{"formula": "LaMnSbO6", "sg": "No. 149", "case": "ε_biax = -1% in the (10-10) plane", "xc": "r²SCAN", "magnetic moment [μB per atom]": 0.33}
{"formula": "WCo2Ni", "sg": "No. 123", "case": "lattice fixed to that of TiCo2Ni", "xc": "r²SCAN", "mean density of states in a window of roughly ±0.2 eV centred on EF [states/eV per atom]": 1.123, "average vF [10⁵ m/s]": 2.087, "spin polarization near EF [%]": 28.77, "max. atomic spin moment ms [μ_B]": 0.582}
{"formula": "HfPdAgAl", "sg": "No. 216", "case": "at a pressure of 5 GPa", "xc": "GAM", "average volume per atom [Å³/atom]": 16.8}
{"formula": "MgY3C", "sg": "Pm-3m", "case": "+3% uniaxial strain along [110]", "xc": "GGA-PBEsol", "lowest zone-centre optic mode frequency (negative when imaginary) [cm⁻¹]": 75.20}
{"formula": "Ga6AlBi7", "sg": "R3m", "xc": "r²SCAN", "mean density of states in a window of roughly ±0.4 eV centred on EF [states/eV per atom]": 0.083}
{"formula": "BaAu2GeSe4", "sg": "No. 23", "xc": "HSE", "theoretical band gap Eg [eV]": 1.28}
{"formula": "ZnRh2In", "sg": "No. 225", "case": "lattice fixed to that of FeRh2In", "xc": "HSE", "theoretical band gap Eg [eV]": 0.00}
{"formula": "RbZnP", "sg": "No. 194", "xc": "r²SCAN", "remark": "without LO-TO splitting", "highest phonon wavenumber at q = 0 (without LO–TO splitting) [cm⁻¹]": 315}
{"formula": "Sn2OH2", "sg": "No. 12", "case": "lattice fixed to that of Sn2OF2", "xc": "r2SCAN+rVV10", "lowest zone-centre optic mode frequency (negative when imaginary) [cm⁻¹]": 40.63}
{"formula": "cubic inverse perovskite Ca3GeO", "case": "at a pressure of 4 GPa", "xc": "MACE-MPA-0 (machine-learned potential)", "remark": "without LO-TO splitting", "highest phonon wavenumber at q = 0 (without LO–TO splitting) [cm⁻¹]": 365}
{"formula": "Sr3Ca2Bi2O2", "sg": "No. 115", "xc": "HSE", "theoretical band gap Eg [eV]": 1.19}
{"formula": "MgZrO3", "sg": "No. 161", "xc": "rigid-ion Morse (force field)", "lowest zone-centre optic mode frequency (negative when imaginary) [cm⁻¹]": 205.0}
{"formula": "Cu2Ga", "sg": "No. 164", "xc": "r²SCAN", "ρ_calc [g cm⁻³]": 8.725, "⟨dNN⟩ [angstrom]": 2.476, "unit-cell edge length a [angstrom]": 4.130, "c-axis lattice parameter [angstrom]": 5.072, "Ga-site bond length averaged over the 14 nearest neighbours [angstrom]": 2.718}
{"formula": "ZrTiSi", "sg": "I4/mmm", "case": "-1.2% biaxial strain in the (001) plane", "xc": "r²SCAN", "average volume per atom [Å³/atom]": 17.2}
{"formula": "TaTiN2", "sg": "No. 150", "xc": "PET-OMAD-S (machine-learned potential)", "average volume per atom [Å³/atom]": 10.7}
{"formula": "Au3AlGa2Se6", "sg": "C2/m", "xc": "GGA-PBEsol", "bulk modulus B0 [GPa]": 64}
{"formula": "WAlO4", "sg": "No. 12", "case": "ε_biax = -0.5% in the (010) plane", "xc": "r2SCAN+SOC", "theoretical band gap Eg [eV]": 1.39}
{"formula": "Al2In2BiAsSb2", "sg": "No. 42", "xc": "TPSS", "remark": "doubtful: it includes the strain energy of another functional's geometry", "enthalpy of formation [eV/atom]": -0.08}
{"formula": "ThCr2Si2-type BaRh2As2", "sg": "No. 139", "xc": "GGA-PBEsol", "mean density of states in a window of roughly ±0.2 eV centred on EF [states/eV per atom]": 0.640, "direction-averaged ωp [eV]": 4.143, "ħω_p,ab [eV]": 4.088, "c-axis unscreened plasma energy [eV]": 4.252, "orientationally averaged ρλ figure of merit [10⁻¹⁶ Ω m²]": 14.39, "in-plane ρλ product [10⁻¹⁶ Ω m²]": 14.35}
{"formula": "PbPtS3Se", "sg": "No. 12", "xc": "revM11", "theoretical band gap Eg [eV]": 4.60}
{"formula": "cubic diamond (C)", "case": "uniaxial strain ∥ [111]: -1.2%", "xc": "SCC-DFTB (tight binding)", "average volume per atom [Å³/atom]": 5.6, "measured": "unstrained C (Fd-3m): volume = 5.67 Å³/atom (323 K, diffraction)"}
{"formula": "KAg3SnSe4", "sg": "No. 215", "xc": "r²SCAN", "remark": "without LO-TO splitting", "highest phonon wavenumber at q = 0 (without LO–TO splitting) [cm⁻¹]": 243}
{"formula": "TiGeO4", "sg": "No. 65", "case": "uniaxial strain ∥ [001]: -1.5%", "xc": "BLYP", "energy relative to the unstrained structure [meV per atom]": 2.829, "uniaxial normal stress (compression negative) [GPa]": -5.797}
{"formula": "NiSn4", "sg": "I4/mmm", "case": "-1.2% biaxial strain in the (001) plane", "xc": "optB88-vdW", "average volume per atom [Å³/atom]": 24.1}
{"formula": "CuIn4AlSe8", "sg": "No. 111", "xc": "GGA-PBEsol", "lowest zone-centre optic mode frequency (negative when imaginary) [cm⁻¹]": 40.45}
{"formula": "Na2TeCl2Br4", "sg": "No. 87", "xc": "GGA-PBEsol", "theoretical lowest direct band-gap energy E_dir [eV]": 2.548}
{"formula": "Ag5Zn", "sg": "No. 187", "xc": "PET-MAD-S 1.6 (machine-learned potential)", "elastic modulus C44 [GPa]": 26.39, "isotropic Poisson ratio (VRH)": 0.337, "speed of sound (longitudinal, polycrystalline) [km/s]": 3.554, "isotropic aggregate VS [km/s]": 1.764, "Debye temperature from elastic constants [K]": 229.7}
{"formula": "CdIn2SnO6", "sg": "No. 146", "case": "+3% [1-100] uniaxial strain, lateral dimensions fixed", "xc": "r²SCAN", "static k value": 13.3}
{"formula": "HfSn3S3Se5", "sg": "P3m1", "case": "+1% uniaxial strain along [11-20]", "xc": "MGGAC", "theoretical lowest direct band-gap energy E_dir [eV]": 1.651}
{"formula": "La2AlIn3Te6", "sg": "No. 8", "xc": "PET-OMat-S (machine-learned potential)", "enthalpy of formation [eV/atom]": -0.76}
{"formula": "Rb2MnCl4Br2", "sg": "No. 139", "xc": "GGA-PBEsol", "G_VRH [GPa]": 7.37, "Young's modulus (Voigt–Reuss–Hill average) [GPa]": 18.69, "elastic modulus C11 [GPa]": 24.79, "elastic modulus C12 [GPa]": 6.52, "elastic modulus C13 [GPa]": 9.94, "elastic modulus C33 [GPa]": 18.82}
{"formula": "Ag3Al2GaSe6", "sg": "No. 5", "xc": "SevenNet-0 (machine-learned potential)", "enthalpy of formation [eV/atom]": -0.55}